DFT results

We ran r²SCAN on Sc6CoGa2 [P-62m] and found that its Co magnetic moment is 1.00 μ_B and its Ga magnetic moment is -0.08 μ_B.
When perovskite CuSeO3 is calculated with r²SCAN, the Cu magnetic moment is 0.66 μ_B. In the lab, CuSeO3 (monoclinic, P21/c) shows an ordered moment of 0.73 μB (for Cu, 1.5 K, neutron diffraction).
When CeNiSi [I4_1md] is calculated with r²SCAN, the Ce magnetic moment is 0.53 μ_B and the Ni magnetic moment is -0.07 μ_B.
When LiEuBO3 [C2/m] is calculated with r²SCAN, the Eu magnetic moment is 6.75 μ_B.
When Ba2RuNbO6 [Fm-3m] is calculated with r²SCAN, the Ru magnetic moment is 0.63 μ_B, the Nb magnetic moment is -0.05 μ_B and the O magnetic moment is 0.05 μ_B.
When K2PaBr6 [P2_1/c] is calculated with r2SCAN+rVV10, the Pa magnetic moment is 0.96 μ_B.
When Na2CaMoF8 [Pmmm] is calculated with r2SCAN+U, the Mo magnetic moment is 1.20 μ_B.
We ran r²SCAN on Ni5AlSe8 [F-43m] and found that its Al magnetic moment is 0.04 μ_B.
We ran r2SCAN+U on KFeCrF6 [C2/c] and found that its Fe magnetic moment is 3.50 μ_B and its Cr magnetic moment is 2.41 μ_B.
We ran r²SCAN on YMg2Co9 [R-3m] and found that its Y magnetic moment is -0.24 μ_B and its Mg magnetic moment is -0.11 μ_B.
We ran r²SCAN on MgNi4Cu [F-43m] and found that its Ni magnetic moment is 0.44 μ_B.
We ran r2SCAN+U on Sr2La3CuFe4O15 [R-3m] and found that its Cu magnetic moment is -0.82 μ_B.
When Li2YbPuF8 [I-4] is calculated with r²SCAN, the Yb magnetic moment is -0.68 μ_B and the Pu magnetic moment is 4.18 μ_B.
When Rb2NiPu3O12 [P-1] is calculated with r2SCAN+U, the Ni magnetic moment is 1.63 μ_B.
When Y2Ni4RuGa3 [P-4m2] is calculated with r²SCAN, the Ru magnetic moment is -0.22 μ_B.
We ran r2SCAN+rVV10 on 2H-NbSe2 and found that its Nb magnetic moment is 0.54 μ_B.